Calculated properties

- InAl2N3 in I-4m2, No. 119: hybrid DFT (HSE06) calculated smallest direct gap 2.971 eV
- Li2RaSiS4 in I-42m, No. 121: DD-RSH-CAM calculated smallest direct gap 4.655 eV
- CdZn5S4Se2 in P3m1, No. 156: HSE12+SOC calculated smallest direct gap 2.711 eV
- Hf2SnSSe5 in P3m1, No. 156: DFT-LDA calculated smallest direct gap 0.942 eV
- Ba3Lu4O9 in R3, No. 146, uniaxial strain ε = +0.75% along [1-100]: hybrid DFT (HSE06) calculated smallest direct gap 4.981 eV; vs measured: unstrained Ba3Lu4O9 (R3): band gap = 5.64 eV (powder, diffuse reflectance)
- Sc2InN3 in Pmmm, No. 47: hybrid DFT (HSE06) calculated smallest direct gap 1.826 eV
- BaSrW2O8 in I-4m2, No. 119: r²SCAN+rVV10 calculated smallest direct gap 5.034 eV
- CsKPdH2 in R3m: hybrid DFT (HSE06) calculated smallest direct gap 2.757 eV
- BaMgBiF in P4/nmm, No. 129, under biaxial strain of +1% in the (001) plane: hybrid DFT (HSE06) calculated smallest direct gap 1.522 eV; vs measured: unstrained BaMgBiF (LaOAgS-type (1111) tetragonal, P4/nmm): band gap = 0.9 eV (powder, diffuse reflectance)
- SnO in Pmn21, No. 31, under biaxial strain of +2% in the (001) plane: hybrid DFT (HSE06) calculated smallest direct gap 3.010 eV; vs measured: unstrained SnO (P4/nmm): smallest direct gap = 2.27 eV
- Cs2ScLuS4 in P-3m1, No. 164: HSE12 calculated smallest direct gap 4.040 eV
- ZnAl2Se4 in I-42m, No. 121: LC-ωPBE calculated smallest direct gap 7.779 eV; vs measured: ZnAl2Se4 (I-4): band gap = 3.52 eV (13 K, optical energy gap)